Sr2AgAl (No. 11), (010) surface, 9.3 Å thick; r2SCAN+SOC; calculated band gap: 0.00 eV
cobalt monosilicide (No. 62), (100) surface, 7.9 Å thick; GGA-PBEsol; surface energy: 3.16 J/m²
MgBeSi2P4 (I-4), In substituting for Si (site 1 of 2), 1 in 10; DD-r2SCANH (remark: doubtful: the cells may be in different spin or electronic states, so their differences needn't come from the stated change); calculated widest gap near the Fermi level: 1.766 eV
KAg3Te2 (C2/m), (110) surface, 13.0 Å film; r²SCAN; electron affinity: 3.22 eV
BiGaO3 (No. 26), Ge substituting for Bi (Ge(Bi)), sublattice concentration 1/6; GGA-PBEsol; net spin moment of the cell: 1 μB; largest spin moment on one atom: 0.170 μB
β-ZrSi (Cmcm), Hf substituting for Zr, 1 in 12; r²SCAN; density of states within about 0.4 eV of the Fermi level: 0.317 states/eV per atom
Mg3Zn5S5Se3 (No. 6), P substituting for Se (P(Se)) (site 3 of 3), sublattice concentration 1/6; r²SCAN; substitution energy: 2.37 eV
CaCu4Sb2 (No. 136); PET-OMat-S (machine-learned potential); energy of formation: -0.22 eV per atom
HfTa5Mo6 (No. 71); GGA-PBEsol; density of states within about 0.4 eV of the Fermi level: 0.887 states/eV per atom
TiNb3Al6Pt6 (No. 25); GGA-PBEsol; bulk modulus: 183 GPa
TaSi7C8 (No. 8); HSE; density of states within about 0.4 eV of the Fermi level: 0.105 states/eV per atom
CaZn2Sn2 (I4/mmm), (100) surface, 9.0 Å film; GGA-PBEsol; work function: 3.96 eV
Sr4CaBi2O2 (P4/mmm); r²SCAN; hole mass (harmonic mean over directions): 0.211 m_e; shear modulus (Hill average): 28.91 GPa; Young's modulus (Hill average): 71.96 GPa; elastic constant C11: 76.07 GPa; elastic constant C12: 43.53 GPa; elastic constant C13: 22.59 GPa
La6Co2N (No. 12), (110) surface, 3.7 Å thick; GGA-PBEsol; surface energy: 0.79 J/m²
Sr2ZrO4 (No. 55), (010) surface, 5.1 Å thick; r²SCAN; ionization potential: 4.23 eV
gamma-TiAl (P4/mmm), Mg substituting for Al, 12.5% Mg; r²SCAN; lattice constant a: 2.824 Å; lattice constant c: 4.105 Å; mean distance from the doped site to its 12 nearest neighbours: 2.880 Å; change in volume per atom: 1.940 %
Cs2Sn2O3 (R-3m); r²SCAN; lattice constant a: 6.245 Å; lattice constant c: 16.33 Å
Zn3GeTe2F6 (No. 5); GGA-PBEsol; energy of formation: -1.70 eV per atom
Co12Al11CdSi6 (P31m); OFR2; density of states within about 0.4 eV of the Fermi level: 0.608 states/eV per atom
tellurium (No. 5); r2SCAN+D3(BJ)-ATM+SOC; volume: 34.8 Å³ per atom [experiment: Te (P3221): volume 33.77 Å³/atom (diffraction)]
HfTa5C6 (No. 12), Sn substituting for Ta (Sn(Ta)) (site 3 of 3), sublattice concentration 1/15; r²SCAN (remark: doubtful); density of states within about 0.4 eV of the Fermi level: 0.254 states/eV per atom
Sn3PtS8 (P2/m); MS-PBEl (remark: doubtful: it includes the strain energy of another functional's geometry); energy of formation: -0.35 eV per atom
PtNiF2 (No. 166), neutral Pt on the Ni site (Pt(Ni)), 36 atoms per supercell; r²SCAN; density of states within about 0.4 eV of the Fermi level: 0.453 states/eV per atom; spin polarisation near the Fermi level: -41.37 %; net spin moment of the cell: 18.8 μB; largest spin moment on one atom: 1.710 μB
SrIr2In2 (No. 139); r²SCAN; volume: 22.5 Å³ per atom